Computed values

With DFT (r2SCAN), we obtain for tetragonal CsInCl₃ [I4/m] a unit cell dimension a of 17.081 Å and a unit-cell edge length c of 11.098 Å.
Experimentally, Sc5Si3 (P63/mcm) has a = 7.861, c = 5.812 Å (Mn5Si3 type). With vdW-DF-cx, we obtain for Sc5Si3 [P63/mcm] a unit cell dimension a of 7.842 Å and a unit-cell edge length c of 5.762 Å.
Experimentally, GdC2 (I4/mmm) has a = 3.718, c = 6.275 Å (diffraction). With rVV10, we obtain for tetragonal GdC₂ (gadolinium dicarbide) [I4/mmm] a unit cell dimension a of 3.759 Å and a unit-cell edge length c of 6.303 Å.
With PBE+U, we obtain for MgFe2O4 [Imma] a unit cell dimension a of 5.989 Å, a length of lattice vector b of 5.995 Å and a unit-cell edge length c of 8.446 Å.
When LiZnN (F-43m) is measured, a = 4.88 Å (antifluorite type). Calculations on Nowotny–Juza lithium zinc nitride with r2SCAN+rVV10 yield a unit cell dimension a of 4.850 Å.
Experimentally, Sr2CuO2Br2 (I4/mmm) has a = 3.991, c = 17.136 Å (diffraction). With r2SCAN+D3, we obtain for tetragonal Sr₂CuO₂Br₂ [I4/mmm] a unit cell dimension a of 3.969 Å and a unit-cell edge length c of 17.293 Å.
In the lab, EuTe (Fm-3m) shows a = 6.597 Å. With optB88-vdW, we obtain for rock-salt europium monotelluride a unit cell dimension a of 6.507 Å.
Experiment gives LuN (Fm-3m) a = 4.765 Å (295 K, powder X-ray diffraction). With MS2, we obtain for rock-salt lutetium(III) nitride a unit cell dimension a of 4.733 Å.
Experimentally, Ni2B (I4/mcm) has a = 4.977, c = 4.235 Å (powder XRD). Calculations on tetragonal Ni₂B (dinickel boride) [I4/mcm] with vdW-DF-cx yield a unit cell dimension a of 4.937 Å and a unit-cell edge length c of 4.229 Å.
Experiment gives LuPd3 (Pm-3m) a = 4.029 Å (diffraction). With DFT (PBE), we obtain for L12 LuPd₃ a unit cell dimension a of 4.089 Å.
In the lab, ZnS (F-43m) shows a = 5.41 Å (cubic, 300 K). Calculations on zinc-blende ZnS with vdW-DF3-opt2 yield a unit cell dimension a of 5.400 Å.
Experiment gives RbCuZrSe3 (Cmcm) a = 3.895 Å (single crystal, 293 K, single-crystal X-ray diffraction, on the paper's own axes). Calculations on orthorhombic RbCuZrSe₃ [Cmcm] with revTPSS yield a unit cell dimension a of 3.881 Å, a length of lattice vector b of 15.474 Å and a unit-cell edge length c of 10.121 Å.
Experimentally, Cd2SnO4 (Pbam) has a = 5.546, b = 9.888, c = 3.193 Å (diffraction, on the paper's own axes). With PBE+D3, we obtain for Cd2SnO4 [Pbam] a unit cell dimension a of 5.616 Å, a length of lattice vector b of 9.999 Å and a unit-cell edge length c of 3.219 Å.
In the lab, NaLuS2 (R-3m) shows a = 3.891 Å (X-ray diffraction). With BLYP, we obtain for rhombohedral NaLuS₂ (sodium lutetium sulfide) [R3̄m] a unit cell dimension a of 3.964 Å and a unit-cell edge length c of 20.291 Å.
With HSEsol, we obtain for monoclinic Pb₄(BO₃)₂(SO₄) [P2₁/c] a unit cell dimension a of 6.918 Å, a length of lattice vector b of 15.858 Å, a unit-cell edge length c of 9.469 Å and an angle β between lattice vectors a and c of 109.25 degrees.
In the lab, Ni3P (I-4) shows a = 8.954, c = 4.386 Å (tI32). Calculations on Ni3P [I-4] with DFT (r2SCAN) yield a unit cell dimension a of 8.867 Å and a unit-cell edge length c of 4.328 Å.
Measurements on Sm2O3 (C2/m) find a = 14.16, b = 3.621, c = 8.84 Å (powder X-ray diffraction, on the paper's own axes). With rev-vdW-DF2, we obtain for B-type samarium sesquioxide a unit cell dimension a of 14.225 Å, a length of lattice vector b of 3.615 Å, a unit-cell edge length c of 8.862 Å and an angle β between lattice vectors a and c of 99.88 degrees.
In experiments on BaCrO4 (Pnma), a = 9.117, b = 5.526, c = 7.335 Å (powder X-ray diffraction at ambient conditions, on the paper's own axes). Calculations on BaCrO4 [Pnma] with DFT (PBEsol) yield a unit cell dimension a of 9.033 Å, a length of lattice vector b of 5.478 Å and a unit-cell edge length c of 7.278 Å.
As measured, NiCl2 (R-3m) has a = 3.48 Å. Calculations on CdCl2-type NiCl2 [R-3m] with RPBE (remark: it relaxed far from the starting structure) yield a unit cell dimension a of 3.556 Å and a unit-cell edge length c of 21.584 Å.
As measured, Cu2MnAl (Fm-3m) has a = 5.912 Å (cubic). Calculations on Cu₂MnAl Heusler alloy [Fm3̄m] with AM05 yield a unit cell dimension a of 5.844 Å.
Experiment gives Sr(N3)2 (Fddd) a = 6.12, b = 11.546, c = 11.826 Å (single crystal, single-crystal X-ray diffraction, on the paper's own axes). With BLYP, we obtain for orthorhombic Sr(N₃)₂ (strontium diazide) [Fddd] a unit cell dimension a of 6.225 Å, a length of lattice vector b of 11.733 Å and a unit-cell edge length c of 12.386 Å.
As measured, Y3Fe5O12 (Ia-3d) has a = 12.38 Å (garnet, 298 K). Calculations on yttrium iron garnet (Y₃Fe₅O₁₂) with HSEsol yield a unit cell dimension a of 12.258 Å.
As measured, ZnSiP2 (I-42d) has a = 5.4, c = 10.44 Å. Calculations on chalcopyrite ZnSiP2 [I-42d] with revPBE+D3 yield a unit cell dimension a of 5.321 Å and a unit-cell edge length c of 10.339 Å.
When CdCr2S4 (Fd-3m) is measured, a = 10.21 Å (spinel). With r2SCAN0, we obtain for cadmium thiochromite thiospinel a unit cell dimension a of 10.272 Å.